Computed values

When orthorhombic AlB3N3P (Imm2, no. 44) (at 3 GPa) is calculated with GFN1-xTB (tight binding), the CBM effective mass is 0.88 m0.
When orthorhombic Cl4CuNi (Cmmm, no. 65) (keeping the CuFeCl4 lattice) is calculated with revPBE, the magnetization M is 0.2 Bohr magnetons per atom.
When an ultrathin sheet of S2Zr is calculated with PBE, the E_vac − E_CBM is 5.3 eV.
When TiWCo3Al3 (R-3m) is calculated with r2SCAN, the D(E) averaged from about 0.2 eV below to about 0.2 eV above E_F is 0.658 states/eV per atom, the spin polarization around the Fermi energy is -31.99 % and the largest on-site spin moment is 1.624 μ_B.
When monoclinic GeO3Zn2 (Cm, no. 8) is calculated with PBEsol, the average distance from the Ge site to its 4 nearest neighbors is 2.222 Å.
When In3GaN4 (Pm) (-2% biaxial strain in the (001) plane) is calculated with GFN1-xTB (tight binding), the ΔE vs. the undeformed cell is 5.807 meV per atom and the average in-plane stress (σ_xx + σ_yy)/2 (tensile > 0) is -2.867 GPa.
We ran PBEsol on hexagonal GaLi2 (P-62m, no. 189) (keeping the Ag2Ga lattice) and found that its DOS at E_F is 0.403 states/eV per atom.
When an ultrathin sheet of S2SeTeV2 is calculated with PBEsol, the magnetization M is 0.2 Bohr magnetons per atom.
We ran PBE on hexagonal COW2 (P-6m2, no. 187) and found that its D(E) averaged from about 0.2 eV below to about 0.2 eV above E_F is 0.507 states/eV per atom and its average electron speed at the Fermi level is 5.316 10⁵ m/s.
Measurements on Al2Pt (Fm-3m) find a volume of 17.20 Å³/atom (diffraction). When fluorite-type Al2Pt (Fm-3m, no. 225) is calculated with rSCAN, the volume is 17 Å³ per atom.
When HfNbN2 (C2/m) is calculated with PET-MAD-S 1.6 (machine-learned potential), the energy difference ΔE with respect to the C2/m ordered configuration is 40.91 meV per atom.
We ran TPSS on rhombohedral Li2O6SbTa (R3, no. 146) and found that its CBM effective mass is 0.70 m0.
We ran PBEsol+D3(BJ) on Ge3Si3N8 (Cc) (+3% biaxial strain in the (001) plane) and found that its calculated E_g (direct) is 2.517 eV.
When an ultrathin sheet of MoS3SeW is calculated with PBEsol (remark: doubtful), the IP is 5.9 eV.
When cubic H2V (Fm-3m, no. 225) (keeping the TiH2 lattice) is calculated with PBEsol (remark: doubtful: the average over energy may be far from the value at the Fermi level itself, and can even change the other way), the D(E) averaged from about 0.2 eV below to about 0.2 eV above E_F is 0.562 states/eV per atom.
We ran PET-OMAD-S (machine-learned potential) on WMo3N4 (P-6m2) and found that its volume is 10 Å³ per atom.
When triclinic Ge5Si10Sn (P1, no. 1) is calculated with PBEsol, the cell parameter a is 6.818 Å, the b is 7.873 Å, the c-axis length is 7.873 Å, the volumetric mass density is 3.668 g/cm3 and the ⟨d_NN⟩ is 2.377 Å.
We ran vdW-DF on orthorhombic AlBP2 (Cmm2, no. 35) and found that its volume is 23 Å³ per atom.
When monoclinic Al4Ga3N8Y (Pm, no. 6) is calculated with PBE (remark: doubtful: it includes the strain energy of another functional's geometry), the formation energy per atom is -1.1 eV atom⁻¹.
We ran LDA on pyrargyrite (Ag3S3Sb) (remark: doubtful: the gap is so narrow that the bands may be inverted) and found that its CBM effective mass is 0.43 m0.
When trigonal BN2Sc (P3m1, no. 156) (at 5 GPa) is calculated with PBEsol, the volume is 10 Å³ per atom.
We ran PBE on BaSrCa2Ti4O12 (I4/mmm) (+1% biaxial strain in the (001) plane) and found that its cell parameter a is 5.618 Å, its c-axis length is 15.61 Å, its volumetric mass density is 4.641 g/cm3, its ⟨d_NN⟩ is 2.114 Å, its minimum first-shell distance around Ti is 1.909 Å and its distance from Ti to its farthest first-shell neighbor is 1.994 Å.
When orthorhombic MoW (Cmme, no. 67) (at 3 GPa) is calculated with PBEsol, the lowest optical-branch frequency at the BZ center (negative for an imaginary mode) is 106.0 cm-1.
When monoclinic NbSi4V (C2/m, no. 12) is calculated with PBEsol, the formation energy per atom is -0.5 eV atom⁻¹.
When rhombohedral InN4ScY2 (R3m, no. 160) (ε_biax = +2.4% in the (11-20) plane, all other strains zero) is calculated with PET-MAD-S 1.6+D3(BJ) (machine-learned potential), the ΔE vs. the undeformed cell is 19.26 meV per atom and the average in-plane stress (σ_xx + σ_yy)/2 (tensile > 0) is 9.265 GPa.
We ran PET-OMat-S (machine-learned potential) on CoNiGeSi (P21) and found that its formation energy per atom is -0.3 eV atom⁻¹.
When monoclinic O4ScTa (C2/c, no. 15) is calculated with r2SCAN+D3(BJ), the volume is 11 Å³ per atom.
We ran PBE+D3(BJ) on monoclinic Mo3S5TaTe3 (Pm, no. 6) (-2.4% (001) biaxial strain) and found that its distance from Ta to its farthest first-shell neighbor is 2.389 Å and its strain component in the direction normal to (001) is 1.075 %.
We ran HSE06@PBE on tetragonal GeO4Si (I41md, no. 109) (-1% [110] uniaxial strain) and found that its calculated bandgap energy is 5.0 eV.
Experiment gives O4SiZr (I41/amd) a volume of 10.94 Å³/atom (diffraction). When tetragonal O4SiZr (P-421m, no. 113) is calculated with MACE-MPA-0 (machine-learned potential), the volume is 10 Å³ per atom.
We ran PBEsol on orthorhombic In5Ni6Pd (Imm2, no. 44) and found that its distance from Ni to its farthest first-shell neighbor is 2.689 Å.
We ran SevenNet-0 (machine-learned potential) on HfTa2Nb2N5 (I4mm) (+1.5% biaxial strain in the (001) plane) and found that its ΔE vs. the undeformed cell is 7.221 meV per atom and its average in-plane stress (σ_xx + σ_yy)/2 (tensile > 0) is 6.495 GPa.